We ran r2SCAN+D4 on tetragonal Ga4InP5 [No. 119] (remark: without LO-TO splitting) and found that its top optical phonon is 386 cm⁻¹.

When tetragonal CrTaN [No. 129] (in the unit cell of ZrCrN) is calculated with HISS (remark: without LO-TO splitting), the top optical phonon is 575 cm⁻¹.

We ran EAM (force field) on tetragonal Ag4NiCo [No. 123] (remark: without LO-TO splitting) and found that its top optical phonon is 219 cm⁻¹.

When Sn2SSeTe2 [P3m1] (+2% biaxial strain in the (0001) plane) is calculated with r2SCAN+D3(BJ) (remark: without LO-TO splitting), the top optical phonon is 263 cm⁻¹.

We ran LDA+U on tetragonal MoSrS4 [No. 88] (remark: without LO-TO splitting) and found that its top optical phonon is 493 cm⁻¹.

We ran MACE-MPA-0 (machine-learned potential) on Lu3C2 [P-3m1] (remark: without LO-TO splitting) and found that its top optical phonon is 451 cm⁻¹.

We ran r²SCAN on rhombohedral InB4AsSb4 [No. 160] (remark: without LO-TO splitting) and found that its top optical phonon is 649 cm⁻¹.

When ullmannite-type BiIrTe is calculated with PET-OMAD-S (machine-learned potential) (remark: without LO-TO splitting), the top optical phonon is 182 cm⁻¹.

We ran r²SCAN on AlB2-type hafnium diboride (remark: without LO-TO splitting) and found that its top optical phonon is 816 cm⁻¹.

We ran PBEsol on AuInTe2 [P-4m2] (remark: without LO-TO splitting) and found that its top optical phonon is 165 cm⁻¹.

We ran PBEsol on tetragonal Zn2NiSi [No. 119] (in the unit cell of NiCu2Si) (remark: without LO-TO splitting) and found that its top optical phonon is 326 cm⁻¹.

We ran PET-OMAD-S (machine-learned potential) on hexagonal BaAs [No. 187] (remark: without LO-TO splitting) and found that its top optical phonon is 172 cm⁻¹.

We ran r²SCAN on rhombohedral Mg3Hg2S4Se [No. 160] (remark: without LO-TO splitting) and found that its top optical phonon is 370 cm⁻¹.

In the lab, unstrained SiC (3C (zinc blende), F-43m) shows a highest zone-centre phonon of 797.5 cm⁻¹ (292 K, FTIR reflectance). We ran PBEsol on 8H-silicon carbide (under uniaxial strain of +1.5% in the [1-100] direction) (remark: without LO-TO splitting) and found that its top optical phonon is 937 cm⁻¹.

We ran PET-OMAD-S (machine-learned potential) on rhombohedral Al2Ga3P2Sb3 [No. 160] ((0001) in-plane biaxial strain of +0.5%) (remark: without LO-TO splitting) and found that its top optical phonon is 362 cm⁻¹.

When hexagonal Al3Pd2Sc3Si [No. 189] is calculated with PBEsol (remark: without LO-TO splitting), the top optical phonon is 332 cm⁻¹.

We ran r²SCAN on rhombohedral Ga5InBSb7 [No. 160] (remark: without LO-TO splitting) and found that its top optical phonon is 546 cm⁻¹.

We ran PBEsol on orthorhombic ZrSc3 [No. 25] (remark: without LO-TO splitting) and found that its top optical phonon is 215 cm⁻¹.

In experiments on unstrained CoSi (P213), the highest zone-centre phonon is 420 cm⁻¹ (single crystal, infrared reflectivity). When CsCl-type CoSi [Pm-3m] (+0.5% uniaxial strain along [001]) is calculated with PBEsol (remark: without LO-TO splitting), the top optical phonon is 286 cm⁻¹.

When AuBr [Cmme] is calculated with rVV10 (remark: without LO-TO splitting), the top optical phonon is 219 cm⁻¹.

Experiment gives unstrained NiMoO4 (P2/c) a highest zone-centre phonon of 852 cm⁻¹ (polycrystal, 295 K, Raman spectroscopy). We ran r²SCAN on wolframite-type nickel molybdate ((001) in-plane biaxial strain of -1%) (remark: not the ground state; without LO-TO splitting) and found that its top optical phonon is 846 cm⁻¹.

Experiment gives unstrained Cu3PS4 (Pmn21) a highest zone-centre phonon of 539 cm⁻¹ (298 K, A' mode, IR and Raman). When enargite-type copper thiophosphate (+1.6% (001) biaxial strain, out-of-plane dimension fixed) is calculated with PBEsol (remark: without LO-TO splitting), the top optical phonon is 471 cm⁻¹.

When Sn2GeSi2 [R-3m] is calculated with PBEsol (remark: without LO-TO splitting), the top optical phonon is 392 cm⁻¹.

We ran optPBE-vdW on tetragonal InAuNi2 [No. 123] (in the unit cell of Pd2AuIn) (remark: without LO-TO splitting) and found that its top optical phonon is 134 cm⁻¹.